1. monoclinic NbV2S6 in Cm: r2SCAN+D3(BJ) mean atomic volume 18 Å³ per atom
2. orthorhombic Pt2AgCuAl4 in Pmm2: PET-OMat-S (machine-learned potential) mean atomic volume 15 Å³ per atom
3. cubic Cu3AsS4 in P-43m: PBEsol mean atomic volume 18 Å³ per atom; vs measured: Cu3AsS4 (Pmn21): volume 18.27 Å³/atom (diffraction)
4. orthorhombic Fe3Co3Pt2 in Fmmm: EAM (force field) mean atomic volume 12 Å³ per atom
5. triclinic Ca3MgHg4As4 in P1: r²SCAN mean atomic volume 25 Å³ per atom
6. triclinic Mg4ZrTiO8 in P-1: MACE-MPA-0 (machine-learned potential) mean atomic volume 13 Å³ per atom
7. CsKNa2SeTe in P4mm: PBEsol mean atomic volume 34 Å³ per atom
8. tetragonal Cr2Mn3Al in P4/mmm: r²SCAN mean atomic volume 11 Å³ per atom
9. tetragonal RuRh2 in I4/mmm: r²SCAN mean atomic volume 14 Å³ per atom
10. CoPt3Se8 in R-3m: r2SCAN+rVV10 mean atomic volume 21 Å³ per atom
11. HfBi3 in Cmcm: PET-OMat-S (machine-learned potential) mean atomic volume 29 Å³ per atom
12. orthorhombic FeMnNi3 in Imm2: PBEsol mean atomic volume 11 Å³ per atom
13. LaOAt in P4/nmm: HSE06+D3 mean atomic volume 28 Å³ per atom
14. monoclinic Nb2VO6 in C2/m: SevenNet-l3i5 (machine-learned potential) mean atomic volume 13 Å³ per atom
15. cubic PuSb in Fm-3m: r²SCAN mean atomic volume 31 Å³ per atom; vs measured: volume 30.39 Å³/atom (diffraction)
16. UO3 in P212121: SevenNet-l3i5 (machine-learned potential) mean atomic volume 14 Å³ per atom; vs measured: UO3 (Pm-3m): volume 18.06 Å³/atom (diffraction)